First-principles data

formula & symmetry & case & method & remark & result & observed \\
\hline
Cu2 Mn1 Si1 Te4 & #121 & - & r2SCAN & - & computed energy band gap 0.8 eV & - \\
VRhP & Pnma & - & r2SCAN & - & elongation of the Wulff polyhedron 1.03; Wulff shape flatness 1.04; surface area fraction of the dominant form on the equilibrium crystal shape 44 %; mean surface energy of the equilibrium morphology 1.907 J m-2; formation energy of a 5-nanometer particle -0.707 eV atom⁻¹; particle sphericity from the Wulff construction 0.93 & - \\
Ag9 La2 Mg3 & #21 & - & r2SCAN & - & incompressibility 74 GPa & - \\
Sb2 Sn2 Te5 & #164 & - & vdW-DF-cx & - & volumetric mass density 6.53 g/cm3; energy relative to competing phases 2 meV/atom & - \\
Ca3 Ge3 Pd1(20-1) & #12 & - & r2SCAN & - & r2SCAN-calculated energy of nondissociative adsorption of H2 -0.10 eV & - \\
B2 C4 Ca1 & #38 & - & the study of doping limits (r2SCAN+rVV10, against HSE06's band edges) & - & p-type pinning level E_pin − E_VBM 0.27 eV; n-type doping limit below the conduction band minimum -1.56 eV & - \\
Ga8O5(BO4)(BO3)3 & Cm & (010) surface & r2SCAN & - & surface energy γ 1.3 J m-2 & - \\
half-Heusler ZrCoSb & F-43m & - & r2SCAN & - & net spin moment 0.0 μB/atom & - \\
fcc Ca & Fm-3m & no spin & r2SCAN & - & atomic volume 43 Å³/atom & Ca (Fm-3m): volume = 43.34 Å³/atom (diffraction) \\
Ag2 Th1 & #191 & - & r2SCAN & - & E_f -0.2 eV atom⁻¹ & - \\
Au1 Br4 Tl1 & #15 & - & r2SCAN+rVV10 & - & E_f -0.5 eV atom⁻¹ & - \\
Ni4B3 & Pnma & interstitial Se & r2SCAN & with one B atom pushed out of its site & partial atomic volume of a single added Se atom 20.7 Å^3 & - \\